Calculated properties

Hf2V2C3N (space group Pmmm) / HSE / formation energy: -0.78 eV per atom
BaPdInSn2 (space group I4mm) / SevenNet-l3i5 (machine-learned potential) (remark: without LO-TO splitting) / highest optical phonon frequency at Γ: 146 cm^-1
Nb2VN3 (space group Amm2) / SevenNet-0 (machine-learned potential) / volume: 10.5 Å3/atom
chalcopyrite CuGaSe2, -1.6% [100] uniaxial strain / CHGNet 0.3.0+D3(BJ) (machine-learned potential) / volume: 21.6 Å3/atom [experiment: unstrained CuGaSe2 (I-42d): volume 21.76 Å³/atom (293 K, diffraction)]
Sc4InC2S (space group P-6m2) / PET-MAD-S 1.6 (machine-learned potential) / bulk elastic modulus: 87 GPa
Al2B3P4As (space group R3m) / r²SCAN / a-axis length: 3.494 Å / c lattice constant: 43.91 Å / density ρ: 3.060 g/cc / average nearest-neighbor distance: 2.089 Å
Na3BiSe4 (space group Cmmm) / PET-OMAD-S (machine-learned potential) / modulus of rigidity (Hill average): 14.47 GPa / Young's modulus (Voigt–Reuss–Hill average): 37.31 GPa / Poisson's ratio (Voigt–Reuss–Hill average): 0.289 / polycrystalline P-wave velocity: 3.151 km/s / S-wave velocity of the polycrystalline material: 1.717 km/s / elastic-constant Debye temperature TD: 194.7 K
CaZn2P2 (space group P-3m1), (0001) in-plane biaxial strain of -3% / GGA-PBEsol (remark: without LO-TO splitting) / highest optical phonon frequency at Γ: 317 cm^-1
Cd5HgSe4Te2 (space group P3m1), +3% [11-20] uniaxial strain / r²SCAN (remark: without LO-TO splitting) / highest optical phonon frequency at Γ: 190 cm^-1
ZrSnC2 (space group P3m1) / HSE (remark: doubtful: it includes the strain energy of another functional's geometry) / formation energy: 0.23 eV per atom
In5NAs4 (space group Imm2) / r2SCAN+rVV10 / electronic DOS in a window of about ±0.4 eV centered on the Fermi energy: 0.042 states/eV per atom
τ-MnAl (space group P4/mmm), (110)-plane biaxial strain: -2.4%, cell clamped out of plane / r²SCAN / electronic DOS in a window of about ±0.2 eV centered on the Fermi energy: 0.476 states/eV per atom / mean Fermi velocity ⟨vF⟩: 5.570 10⁵ m/s / spin polarization near the Fermi level: -42.71 % / maximum local spin moment: 2.739 μB / E(ε) − E(0): 13.44 meV per atom / average in-plane normal stress (+ tensile, − compressive): -6.941 GPa [experiment: unstrained MnAl (τ, P4/mmm): ordered moment 1.94 μB (for Mn)]